Computed values

MS1 run on tetragonal Ti4MoCu3 (P4/mmm, No. 123) finished: mean density of states in a window of roughly ±0.2 eV centred on E_F = 0.794 states/eV per atom, spin polarization near E_F = 2.47 %, maximum spin magnetic moment on a single atom = 0.755 μ_B
MS-PBEl run on tetragonal La2Pd4In3Si (P-4m2, No. 115) (remark: doubtful) finished: mean density of states in a window of roughly ±0.2 eV centred on E_F = 0.567 states/eV per atom
rev-vdW-DF2 run on W3Si4 (I4/mmm) finished: mean density of states in a window of roughly ±0.2 eV centred on E_F = 0.174 states/eV per atom
mBEEF run on TiWMn (I4mm), -1% biaxial strain in the (110) plane (remark: doubtful: the differences between the cells may be largely numerical noise or rounding) finished: mean density of states in a window of roughly ±0.2 eV centred on E_F = 0.429 states/eV per atom, mean Fermi velocity ⟨v_F⟩ = 5.545 10⁵ m/s
N12 run on NaNbF3 (Imma) (remark: doubtful: a missing or small moment may come from starting with too little spin, or none) finished: mean density of states in a window of roughly ±0.2 eV centred on E_F = 0.669 states/eV per atom
DFT-r2SCAN run on orthorhombic Co2Pt2Ni (Imm2, No. 44), -1.5% isotropic strain within the (001) plane finished: mean density of states in a window of roughly ±0.2 eV centred on E_F = 0.897 states/eV per atom, spin polarization near E_F = -67.65 %, maximum spin magnetic moment on a single atom = 2.020 μ_B
DFT-PBEsol run on orthorhombic Ni2Cu (Immm, No. 71) finished: mean density of states in a window of roughly ±0.2 eV centred on E_F = 1.549 states/eV per atom, mean Fermi velocity ⟨v_F⟩ = 1.997 10⁵ m/s, spin polarization near E_F = -72.98 %, maximum spin magnetic moment on a single atom = 0.459 μ_B
DFT-r2SCAN run on trigonal UCu2P2 (P-3m1, No. 164) finished: mean density of states in a window of roughly ±0.2 eV centred on E_F = 0.335 states/eV per atom, spin polarization near E_F = 94.94 %, maximum spin magnetic moment on a single atom = 2.053 μ_B; vs experiment: ordered moment 2 μB (for U)
DFT-HSE06 run on rhombohedral Y2TeS (R-3m, No. 166) finished: mean density of states in a window of roughly ±0.2 eV centred on E_F = 0.241 states/eV per atom, mean Fermi velocity ⟨v_F⟩ = 3.996 10⁵ m/s
AM05 run on YNi2Ga (P63/mmc), -4.5% biaxial strain in the (0001) plane finished: mean density of states in a window of roughly ±0.2 eV centred on E_F = 0.616 states/eV per atom
vdW-DF2 run on hexagonal Sc3Zr3MnSb2 (P-62m, No. 189), at 1 gigapascals finished: mean density of states in a window of roughly ±0.2 eV centred on E_F = 1.317 states/eV per atom
DFT (LDA) run on tetragonal ZrPdGe2 (P4/nmm, No. 129) finished: mean density of states in a window of roughly ±0.2 eV centred on E_F = 0.577 states/eV per atom
DFT-r2SCAN run on tetragonal Sr2PtCd3Ga4 (P-4m2, No. 115), at the lattice parameters of Sr2PtZn3Ga4 finished: mean density of states in a window of roughly ±0.2 eV centred on E_F = 0.382 states/eV per atom
DFT (LDA) run on monoclinic CoIrAl2Cu2 (C2/m, No. 12) (remark: doubtful: the cells may differ in a second way, such as a distortion that only some of them made, so their differences needn't come from the stated change) finished: mean density of states in a window of roughly ±0.2 eV centred on E_F = 0.553 states/eV per atom
BLYP run on monoclinic niobium ditelluride, -1.5% isotropic strain within the (100) plane finished: mean density of states in a window of roughly ±0.2 eV centred on E_F = 0.451 states/eV per atom
DFT-PBEsol run on trigonal TiNbNi2Zn2 (P-3m1, No. 164), +0.75% isotropic strain within the (0001) plane finished: mean density of states in a window of roughly ±0.2 eV centred on E_F = 0.468 states/eV per atom, ΔE vs. the undeformed cell = 1.298 meV atom⁻¹, mean in-plane stress (negative in compression) = 2.760 GPa
SCAN run on trigonal Sc2Ti3N4 (P-3m1, No. 164), +2% biaxial strain in (0001), no Poisson relaxation finished: mean density of states in a window of roughly ±0.2 eV centred on E_F = 0.423 states/eV per atom
DFT-HSE06 run on CsCl-type RhIn, -1.5% isotropic strain within the (001) plane finished: mean density of states in a window of roughly ±0.2 eV centred on E_F = 0.254 states/eV per atom, mean Fermi velocity ⟨v_F⟩ = 8.849 10⁵ m/s
MS-B86bl run on ScRh4In3 (Pmmm), -3% uniaxial strain along [010] finished: mean density of states in a window of roughly ±0.2 eV centred on E_F = 0.276 states/eV per atom
DFT-PBEsol run on tetragonal Pd6PTe2 (I4mm, No. 107) finished: mean density of states in a window of roughly ±0.2 eV centred on E_F = 0.649 states/eV per atom
DFT-r2SCAN run on TiNbMo2O6 (R3), at 10 GPa finished: mean density of states in a window of roughly ±0.2 eV centred on E_F = 0.276 states/eV per atom, spin polarization near E_F = -70.56 %, maximum spin magnetic moment on a single atom = 1.715 μ_B
MS-PBEl run on trigonal Hf3S2Te4 (P3m1, No. 156) finished: mean density of states in a window of roughly ±0.2 eV centred on E_F = 0.165 states/eV per atom
DFT-r2SCAN run on tetragonal HfIr2Cu (P4/mmm, No. 123) finished: mean density of states in a window of roughly ±0.2 eV centred on E_F = 0.818 states/eV per atom, mean Fermi velocity ⟨v_F⟩ = 3.118 10⁵ m/s, Voigt–Reuss–Hill shear modulus = 110.6 GPa, Hill-averaged Young's modulus = 288.8 GPa, elastic stiffness constant C11 = 361.4 GPa, elastic stiffness constant C12 = 175.4 GPa
AM05 run on hexagonal CoNiAg2 (P-6m2, No. 187) finished: mean density of states in a window of roughly ±0.2 eV centred on E_F = 1.177 states/eV per atom, spin polarization near E_F = -63.62 %, maximum spin magnetic moment on a single atom = 1.822 μ_B
GAM run on TiNiB (P-3m1), on the lattice of TiAuB finished: mean density of states in a window of roughly ±0.2 eV centred on E_F = 0.702 states/eV per atom
DFT-r2SCAN run on trigonal BaSrZn2Sn2 (P-3m1, No. 164), -2.4% isotropic strain within the (0001) plane finished: mean density of states in a window of roughly ±0.2 eV centred on E_F = 0.258 states/eV per atom, ΔE vs. the undeformed cell = 11.89 meV atom⁻¹, mean in-plane stress (negative in compression) = -2.607 GPa
DFT-HSE06 run on hexagonal TiC (titanium carbide) (P6_3/mmc, No. 194) finished: mean density of states in a window of roughly ±0.2 eV centred on E_F = 0.171 states/eV per atom, mean Fermi velocity ⟨v_F⟩ = 6.106 10⁵ m/s
DFT-PBEsol run on cubic V3IrN (Pm-3m, No. 221), at the lattice parameters of Fe3IrN finished: mean density of states in a window of roughly ±0.2 eV centred on E_F = 0.705 states/eV per atom
DFT-PBEsol run on AuAg2Bi4 (C2/m), on the lattice of AuAg2Sn4 finished: mean density of states in a window of roughly ±0.2 eV centred on E_F = 0.386 states/eV per atom, Voigt–Reuss–Hill shear modulus = 14.87 GPa, Hill-averaged Young's modulus = 42.91 GPa, Poisson's ratio (Hill) = 0.442, polycrystalline longitudinal elastic wave velocity v_l = 3.326 km/s, polycrystalline transverse sound velocity = 1.069 km/s
DFT-HSE06 run on trigonal Eu2CuH6 (P-3m1, No. 164) finished: mean density of states in a window of roughly ±0.2 eV centred on E_F = 0.181 states/eV per atom, spin polarization near E_F = 41.35 %, maximum spin magnetic moment on a single atom = 6.695 μ_B
DFT-PBEsol run on hexagonal Hf3Rh2CoAl3 (P-62m, No. 189) finished: mean density of states in a window of roughly ±0.2 eV centred on E_F = 0.697 states/eV per atom
WC run on tetragonal CdGeAs2 (cadmium germanium arsenide) (P-4m2, No. 115) finished: mean density of states in a window of roughly ±0.2 eV centred on E_F = 0.190 states/eV per atom, mean Fermi velocity ⟨v_F⟩ = 3.863 10⁵ m/s